Simulation summary

When Li4Ni3Zn3 [R3m] is calculated with DFT (PBEsol), the rise of pressure for each kelvin at fixed volume and 300 K by PBEsol is 4.74 MPa/K. We ran PBEsol with the coupling to phonons on TlInBi [P6_3/mmc] and found that its Sommerfeld coefficient γ is 6.62 mJ/(mol K²). We ran DFT (r2SCAN) on BaHgSi [P6_3/mmc] and found that its lowest plasma frequency of any direction is 1.09 eV, its highest plasma frequency of any direction is 2.10 eV, its root-mean-square Fermi velocity is 4.55 10⁵ m/s, its resistivity times mean free path is 69.3 10⁻¹⁶ Ω m², its resistivity times mean free path, along the best axis is 54.8 10⁻¹⁶ Ω m² and its resistivity times mean free path, along the worst axis is 146.9 10⁻¹⁶ Ω m². When cubic zirconium monophosphide is calculated with DFT (r2SCAN), the resistivity at 300 K of a square wire 8 nm wide in r2SCAN is 33.2 μΩ cm. When LiBrO3·H2O [P1] (wavelength: 532) is calculated with crystal optics for second-harmonic generation (r2SCAN's bands, shifted to HSE06's gap), the birefringence at 532 nm is 0.113 and the shortest phase-matched harmonic is 245 nm. When NaTaO2 [R3m] (temperature: 300) is calculated with DFT (r2SCAN), the share of the heat-carrying phonons' scattering that is by four-phonon collisions at 300 K by the Boltzmann equation in r2SCAN is 6 % and the free path beyond which half of the heat is carried at 300 K by the Boltzmann equation in r2SCAN is 64.7 nm. When PbAl3Te4 [R-3m] is calculated with r2SCAN+rVV10, the magnetic moment is 0.0 μB per atom. We ran DFT (r2SCAN) on GaAlB [P-3m1] and found that its volume is 13 Å³ per atom. When YInTe2 [R-3m] is calculated with r2SCAN+rVV10, the calculated band gap is 0.0 eV. We ran DFT (r2SCAN) on RbAcHf2O6 [Pmn21] and found that its formation energy is -3.5 eV per atom. When Sc2In4O9 [P-3c1] is calculated with DFT (r2SCAN), the volume is 12 Å³ per atom. We ran DFT (r2SCAN) on Rh6GeBiAs3 [P-6m2] and found that its volume is 16 Å³ per atom. When Ba2(CN2)F2 [Fmm2] is calculated with DFT (r2SCAN), the formation energy is -2.3 eV per atom. When AgReO4 [P3121] (compare: structure) is calculated with DFT (PBEsol), the volume in PBEsol is 23.40 Å³ per atom and the formation energy in PBEsol is -1.233 eV per atom. In the lab, AgReO4 (I41/a) shows a formation enthalpy of -1.271 eV/atom (evaluated thermochemical data). In the lab, AgReO4 (I41/a) shows a volume of 14.18 Å³/atom (297 K, diffraction). When beta-Ni3Sb (compare: mixture) is calculated with RPBE against the same mixture, the energy in RPBE above the mixture of its competing phases is 43 meV per atom. We ran r2SCAN, of the electrons alone, at long wavelengths on AsPO4 [Cm] and found that its refractive index is 1.824 and its birefringence is 0.288.